Ta3MoCo2Cu2 in P4mm; HSE; elastic constant C44 81.90 GPa; largest spin moment on one atom 1.768 μB
manganese boride (MnB4) in No. 58; GGA-PBEsol; reflectance at 589 nm 39.80 %; refractive index at 589 nm 4.154; refractive index at 193 nm 2.188; extinction coefficient at 193 nm 1.819
lead cadmium selenide (PbCd4Se5) in No. 44; HSE; lattice constant a 4.380 Å; lattice constant b 22.64 Å; lattice constant c 6.243 Å; density 5.643 g/cm³; mean distance to the nearest neighbour 2.687 Å; shortest distance from Se to its first shell of neighbours 2.655 Å
yttrium zirconium nitride (YZr3N4) in No. 194; PET-OMAD-S (machine-learned potential); elastic constant C44 151.7 GPa; Poisson's ratio (Hill average) 0.239; longitudinal speed of sound in a polycrystal 7.504 km/s; transverse speed of sound in a polycrystal 4.394 km/s; elastic Debye temperature 628.5 K
aluminum tungsten oxide (Al2W2O7) in No. 12; r²SCAN; density of states within about 0.4 eV of the Fermi level 0.248 states/eV per atom
Mn2Au3 intermetallic in No. 139, under biaxial strain of +3% in the (001) plane; MACE-MPA-0 (machine-learned potential); volume 17 Å³/atom
CaPb3 intermetallic in No. 221, under biaxial strain of -2% in the (001) plane; GGA-PBEsol (remark: doubtful); density of states within about 0.2 eV of the Fermi level 0.450 states/eV per atom; mean Fermi velocity 5.250 10⁵ m/s
titanium germanide (TiGe) in No. 65; RPA@r2SCAN; formation energy -0.4 eV/atom
C4O2S4 in No. 14, at 1.5 GPa; PET-OMat-S+D3(BJ) (machine-learned potential); volume 16 Å³/atom [lab value: C4O2S4 (P21/c) at ambient pressure: volume = 17.27 Å³/atom (293 K, diffraction)]
ZrPtSb in Pnma; GGA-PBEsol; formation energy -0.8 eV/atom
Ru2Ir9Co intermetallic in No. 123; PET-OMat-S (machine-learned potential); bulk modulus 306 GPa
Ni13CoIr2 intermetallic in No. 123; r²SCAN; magnetic moment 0.7 μB/atom
β-SnS, under biaxial strain of +1% in the (010) plane; MACE-MPA-0 (machine-learned potential); energy relative to the unstrained cell 1.448 meV/atom; mean in-plane stress, positive in tension 0.902 GPa
WTiSi2C4 in No. 156, P3m1 atomic arrangement with 40% mixed pairs; MS-B86bl (remark: doubtful: the average over energy may be far from the value at the Fermi level itself, and can even change the other way); density of states within about 0.4 eV of the Fermi level 0.257 states/eV per atom
delta-Ni2Al3; TPSS (remark: doubtful: it includes the strain energy of another functional's geometry); formation energy -0.6 eV/atom [lab value: formation enthalpy = -67.5 kcal/mol (298 K)]
Ti2TaMoRh2 in P4mm; PET-OMat-S (machine-learned potential); formation energy -0.4 eV/atom
copper magnesium germanide (Cu6MgGe) in No. 65, Cmmm atomic arrangement; PET-OMat-S (machine-learned potential); volume 13 Å³/atom
SrZnF4 in Cmcm; HSE; density 4.331 g/cm³; mean distance to the nearest neighbour 2.100 Å; lattice constant a 4.114 Å; lattice constant b 15.30 Å; lattice constant c 5.580 Å; mean distance from the Zn site to its 6 nearest neighbours 2.032 Å
hafnium iron boride (HfFe2B2) in No. 139; PBEsol+SOC; density of states within about 0.4 eV of the Fermi level 0.629 states/eV per atom; largest spin moment on one atom 1.396 μB; largest orbital moment on one atom, in size 0.034 μB
C54H58Ge2 in No. 2; rVV10; theoretical band gap 0.7 eV
NbSiSe in No. 129, under biaxial strain of -1.6% in the (001) plane; rev-vdW-DF2; volume 18 Å³/atom
Ni2Ag2In5Bi intermetallic in No. 156, under biaxial strain of +1.5% in the (0001) plane; r²SCAN; volume 21 Å³/atom
strontium tungsten nickel arsenide (SrWNiAs2) in No. 119; MACE-MPA-0 (machine-learned potential); volume 20 Å³/atom
D019 Ti3In in P63/mmc, -0.5% uniaxial strain along [1-100]; GGA-PBEsol; density of states within about 0.2 eV of the Fermi level 0.993 states/eV per atom; energy relative to the unstrained cell 0.307 meV/atom; uniaxial stress, positive in tension -0.652 GPa
zinc molybdenum oxide (Zn2MoO4) in No. 15; HSE; formation energy -1.5 eV/atom
Ni5IrGe3 in Amm2; MACE-MPA-0 (machine-learned potential); bulk modulus 190 GPa
LaTlInBiSe4 in P2/m; HSE; theoretical smallest direct gap 1.546 eV
indium gallium sulfide (InGaS3) in No. 36, under biaxial strain of -2.4% in the (010) plane; r2SCAN+D3(BJ); electron effective mass 0.27 m_e
Mg3CoAu2 intermetallic in No. 123; r²SCAN; elastic constant C33 116.8 GPa; elastic constant C44 64.86 GPa; Poisson's ratio (Hill average) 0.311; longitudinal speed of sound in a polycrystal 4.128 km/s; transverse speed of sound in a polycrystal 2.163 km/s; elastic Debye temperature 285.8 K
Ba3SrNi2Sb2O12 in No. 115, in the unit cell of Ba3SrNi2Bi2O12; r²SCAN; refractive index at 589 nm 1.790; extinction coefficient at 589 nm 0.314; refractive index at 193 nm 1.954; extinction coefficient at 193 nm 0.229
Al6BSb7 in R3m; mBEEF; density of states within about 0.4 eV of the Fermi level 0.057 states/eV per atom
tin silicide (SnSi5) in No. 13; OFR2; hole mass (harmonic mean over directions) 0.191 m_e